DFT results

vdW-DF-cx predicts that a sheet of Ba2SnGeSe4 has a calculated Eg of 0.53 eV. DFT (PBEsol) gives cadmium gallate spinel a calculated Eg of 1.69 eV. Experimentally, it has a band gap of 3.5 eV (powder, diffuse reflectance). revTPSS predicts that In2Ga3PAs4 (R3m) (at 2 GPa) has a calculated Eg of 0.30 eV. PBE+D3(BJ) predicts that orthorhombic InGaPAs (#25) (+1% biaxial strain in the (100) plane, other dimensions held) has a calculated Eg of 0.17 eV. B3PW91 predicts that monoclinic K4AgAuSbAs (#8) (+1.5% biaxial strain in the (001) plane) has a calculated Eg of 2.01 eV. DFT-LDA predicts that tetragonal ZrMnCu2 (#99) has a calculated Eg of 0.00 eV. DFT (PBEsol) predicts that lonsdaleite (C) (P63/mmc) (at 4 GPa) has a calculated Eg of 3.01 eV. Experimentally, C (phase not stated) at ambient pressure has a band gap of 5.3 eV. DFT (PBEsol) predicts that monoclinic CoPdNi2Ge4 (#6) (+0.75% uniaxial strain along [100]) has a calculated Eg of 0.00 eV.